First-principles data

## Nb7B6C3 (Cmmm, #65), (010) surface plane
DFT-r2SCAN results
remark: on the second side of (010), O next to Nb, H to C
r2SCAN dissociative adsorption energy of H2O (adjacent fragments): -0.87 eV

## GeAsSe (Pnna, #52)
an optimally tuned hybrid (PBE-based) results
tuned amount of Fock exchange in the short range: 29.3 %
quadratic spread of the Wannier function used to tune the functional: 2.60 Å²

## Ca2PtO4 (Cmmm, #65)
DFT-HSE06 results
calculated E_g: 3.14 eV

## Li2BaGeO4 (I-42m), (101) surface
r²SCAN+rVV10 results
E_surf: 0.97 J/m^2

## BaSrIr (P2_1/m, #11)
r²SCAN+rVV10 results
V/N: 39.9 Å^3/atom

## Tl2Pt2O7 (Fd-3m, #227), neutral vacant oxygen site (Va(O)), O-rich chemical potentials
DFT-r2SCAN results
formation energy: 2.04 eV

## CuPdS2 (Pmna, #53), neutral vacant palladium site (Va(Pd)), Pd-rich chemical potentials
r²SCAN+rVV10 results
formation energy: 2.12 eV

## MgZn3O4 (Pmn2_1, #31), (010) surface plane
DFT-r2SCAN results
remark: on (010), nearest to O and Zn
r2SCAN E_act for surface dissociation of H2 (gas-phase initial state): 0.042 eV
DFT-r2SCAN reaction barrier for H2 dissociation from the adsorbed molecular precursor: 0.19 eV
r2SCAN saddle-point energy for H2 dissociation: 0.04 eV

## AgMo6S8 (R-3, #148)
DFT-r2SCAN results
bulk modulus B: 81 GPa

## Y3Zn3Al2 (Cmcm)
DFT-r2SCAN results
bulk modulus B: 73 GPa

## YHfN2 (R-3m), (10-14) surface
DFT-r2SCAN results
E_surf: 1.41 J/m^2

## beta′-MoO3, start: r²SCAN
G0W0@r²SCAN results
minimum direct band gap E_g (G0W0 on r2SCAN): 3.08 eV
lowest direct bandgap relative to the fundamental bandgap (one-shot GW from r2SCAN): 0.00 eV
expt.: MoO3 (orthorhombic alpha-MoO3, Pnma): smallest direct gap = 3.2 eV (nanostructure, diffuse reflectance spectroscopy)